LaCuSi (P63/mmc): calculated and measured properties

Lattice constant c. Measurements give 8.154 Å (diffraction). Calculations give 8.208 Å with DFT (PBEsol) and 8.374 Å with DFT (r2SCAN).

Lattice constant a. Measurements give 4.265 Å (diffraction). Calculations give 4.219 Å with DFT (r2SCAN) and 4.18 Å with DFT (PBEsol).

Volume. Measurements give 21.41 Å³/atom (diffraction). Calculations give 21.63 Å³/atom with DFT (PBE), 20.71 Å³/atom with DFT (PBEsol), 21.51 Å³/atom with DFT (r2SCAN), 21.28 Å³/atom with r2SCAN+rVV10, 21.68 Å³/atom with MACE-MPA-0 (machine-learned potential), 21.57 Å³/atom with HISS, 21.48 Å³/atom with PET-MAD-S 1.6 (machine-learned potential), 20.72 Å³/atom with PBEsol+U, 20.26 Å³/atom with DFT (LDA), 21.43 Å³/atom with PET-OMat-S (machine-learned potential) and 21.58 Å³/atom with hybrid DFT (HSE06).